## cubic Y3GaC in Pm-3m
DFT-LDA results
bulk modulus: 88 GPa

## orthorhombic Ac2Ti2O7 in Imma
r2SCAN meta-GGA results
bulk modulus: 176 GPa

## Lu2MoO6 in C2/c
r²SCAN+U results
bulk modulus: 139 GPa

## La2Y2O5 in R-3m
r2SCAN meta-GGA results
bulk modulus: 142 GPa

## tetragonal TiFeRhAl in P4/nmm
r2SCAN meta-GGA results
bulk modulus: 215 GPa

## trigonal TmTh2Pt2AgSn3 in P3m1
r²SCAN+rVV10 results
bulk modulus: 106 GPa

## Ca2PbS3 in P-3m1
r²SCAN+rVV10 results
bulk modulus: 62 GPa

## Rb2SnTe4 in P21/m
r²SCAN+rVV10 results
bulk modulus: 13 GPa

## Ti3VAl2N2 in P3m1
DFT (PBEsol) results
bulk modulus: 171 GPa

## monoclinic CsCuPTeSe2 in P21/c
r2SCAN meta-GGA results
bulk modulus: 15 GPa

## cubic PtSi2 in Fm-3m
r2SCAN meta-GGA results
bulk modulus: 168 GPa

## orthorhombic Fe2Ni in Immm
r2SCAN meta-GGA results
bulk modulus: 187 GPa
lab value: Fe2Ni (alloy, Fm-3m): bulk modulus = 101.6 GPa (298 K, adiabatic)

## monoclinic PtIrTeSe3 in P2/m
r2SCAN meta-GGA results
bulk modulus: 71 GPa

## trigonal BeTiN2 in P3m1
r2SCAN meta-GGA results
bulk modulus: 237 GPa

## monoclinic La3Ni2O7 in P21/m
r²SCAN+U results
bulk modulus: 151 GPa
lab value: La3Ni2O7 (bilayer Ruddlesden-Popper (2222), Cmcm): bulk modulus = 143.6 GPa (single crystal, high-pressure single-crystal XRD)

## tetragonal Li4MgHf15N20 in P4/m
r2SCAN meta-GGA results
bulk modulus: 256 GPa

## cubic Ba2Ge4Te3Se7 in F-43m
r²SCAN+rVV10 results
bulk modulus: 29 GPa

## orthorhombic Ag2SiO3 in P212121
r2SCAN meta-GGA results
bulk modulus: 98 GPa

## orthorhombic FeNiB2 in Pmc21
r2SCAN meta-GGA results
bulk modulus: 255 GPa

## trigonal CsAgIn2Te4 in P3121
r2SCAN meta-GGA results
bulk modulus: 22 GPa

## Al4Si3O12 in I4122
r2SCAN meta-GGA results
bulk modulus: 215 GPa

## rhombohedral MnTi2GeO6 in R3
r²SCAN+U results
bulk modulus: 111 GPa

## YCu3Ga2 in P6/mmm
r2SCAN meta-GGA results
bulk modulus: 113 GPa

## tetragonal WAl in P4/nmm
DFT (PBEsol) results
bulk modulus: 197 GPa